Calculated properties

formula	system	experiment	method	DOS within ~0.2 eV of EF [states/eV per atom]	average band velocity magnitude at EF [10⁵ m/s]	orientationally averaged unscreened plasma frequency [eV]	directionally averaged resistivity–mean free path product [10⁻¹⁶ Ω m²]	strain energy [meV atom⁻¹]	shear stress [GPa]
Pd	+1.12% [110]/[001] shear strain	unstrained Pd (Fm-3m): plasma energy 5.46 eV (Drude fit by eye to infrared optical constants)	GGA-PBEsol	2.116	2.960	7.487	4.019	0.409	0.844